First-principles data

NbNi4Ga3 (Im-3m)
functional: DFT-PBE
heat of formation: -0.3 eV per atom

C2N2S (Pmn2_1)
functional: r2SCAN+D4
V/N: 20 Å³ per atom
experimental value: C2N2S (Pbca): volume = 18.88 Å³/atom (diffraction)